compound & space group & case & theory & remark & result & experiment \\
\hline
Ca$_2$(AsO$_4$)Cl & Pbcm, no. 57 & - & r²SCAN & - & formation energy from the elements -2.59 eV atom⁻¹ & - \\
CeRe$_4$P$_2$ & Cmmm, no. 65 & - & PBE & - & net magnetic moment μ 0.00 μ_B/atom & - \\
VReCl$_6$ & P31m, no. 157 & - & r2SCAN+U & - & formation energy from the elements -1.16 eV atom⁻¹ & - \\
K$_3$VO$_4$ & P-1, no. 2 & - & r²SCAN & - & density 2.71 g/cm^3; formation energy with respect to competing phases -145 meV per atom; cohesive energy of the solid 4.69 eV atom⁻¹ & - \\
chalcopyrite AuInTe$_2$ & - & - & HSE06 with spin-orbit coupling & - & SOC-induced band gap narrowing (HSE06) 0.21 eV & - \\
Ba3PbN & Pm-3m & - & PBE & - & largest site-resolved magnetic moment 0.26 μ_B; μ_0M_s 0.03 T; absolute DOS spin polarization at E$_F$ 19 %; energy of the lowest non-ferromagnetic order relative to the ferromagnetic state 4 meV per magnetic atom & - \\
Cs$_3$Co$_2$Fe$_3$O$_{10}$ & C2, no. 5 & - & r2SCAN+U & - & largest site-resolved magnetic moment 3.57 μ_B; μ_0M_s 0.00 T; energy of the lowest non-ferromagnetic order relative to the ferromagnetic state -554.4 meV per magnetic atom & - \\
Mn2N & P4/nmm & - & PBE & - & largest site-resolved magnetic moment 2.57 μ_B; μ_0M_s 0.23 T; absolute DOS spin polarization at E$_F$ 32 %; energy of the lowest non-ferromagnetic order relative to the ferromagnetic state -53 meV per magnetic atom & Mn2N (orthorhombic, Pbcn): ordered moment 1.6 μB (for Mn, 120 K) \\
RbVSe$_2$ & P-1, no. 2 & - & r2SCAN+rVV10 & - & largest site-resolved magnetic moment 1.47 μ_B; μ_0M_s 0.00 T; energy of the lowest non-ferromagnetic order relative to the ferromagnetic state -30 meV per magnetic atom & - \\
CoFe4GaO8 & R3m & - & r2SCAN+U & - & density 5.28 g/cm^3; formation energy with respect to competing phases 18 meV per atom & - \\
α-MgSO$_4$ & - & - & PBE & - & formation energy from the elements -1.92 eV atom⁻¹ & formation enthalpy -1284.9 kJ/mol (298 K) \\
Lu$_2$Pt & Pnma, no. 62 & - & r²SCAN & - & bulk elastic modulus 86 GPa & - \\
Eu$_2$PtBi & Cmcm, no. 63 & - & r²SCAN & - & mean atomic volume 29.4 Å³/atom & - \\
CaMnSi & P4/nmm & - & HSE06 & - & calculated band gap 0.41 eV & - \\
BeV$_2$O$_4$ & P2$_1$/c, no. 14 & - & r2SCAN+U & - & density 4.40 g/cm^3; formation energy with respect to competing phases 5 meV per atom & - \\
La$_3$Fe$_2$Ti$_2$O$_{12}$ & R3, no. 146 & - & r²SCAN & - & largest site-resolved magnetic moment 3.85 μ_B; μ_0M_s 0.00 T; energy of the lowest non-ferromagnetic order relative to the ferromagnetic state -1 meV per magnetic atom & - \\
LiFe$_6$Sn$_2$Ge$_4$ & P6/mmm, no. 191 & - & r²SCAN & - & largest site-resolved magnetic moment 2.57 μ_B; μ_0M_s 0.00 T; absolute DOS spin polarization at E$_F$ 0.0 %; energy of the lowest non-ferromagnetic order relative to the ferromagnetic state -42 meV per magnetic atom & - \\
α-MoSi$_2$ & I4/mmm, no. 139 & compare: mixture & PBEsol & - & PBEsol equilibrium volume 13.27 Å³/atom; E$_f$ (PBEsol) -0.604 eV atom⁻¹ & volume 13.42 Å³/atom (diffraction), formation enthalpy -131.4 kJ/mol, or -0.454 eV/atom (298 K) \\
Ra2AcTaO6 & C2/m & - & r2SCANh & - & calculated band gap 4.86 eV & - \\
CeMgF$_6$ & Fm-3m, no. 225 & - & PBEsol & - & density 3.24 g/cm^3 & - \\
K$_2$BiTaO$_6$ & R-3m, no. 166 & gap: HSE06, wavelength: 589, thickness: 500 & an independent-particle absorption spectrum (r2SCAN, shifted to HSE06's gap) & - & calculated energy of the absorption threshold above the fundamental gap 0.60 eV; polarization anisotropy of the absorption onset 0.29 eV; abs. coeff. (589 nm) 5.59 per μm; theoretical maximum solar cell efficiency for a film 500 nm thick 19.4 %; index of refraction n for 589 nm light 2.45; optical birefringence at 589 nm 0.145 & - \\
Ra2NdBiO6 & R-3m & - & r²SCAN & 4f moments left out & net magnetic moment μ 0.00 μ_B/atom & - \\
Ca3AsN & Pnma & - & r²SCAN & - & formation energy from the elements -1.30 eV atom⁻¹ & - \\
alpha-MgH$_2$ & - & - & HSE06 & - & calculated band gap 4.85 eV & - \\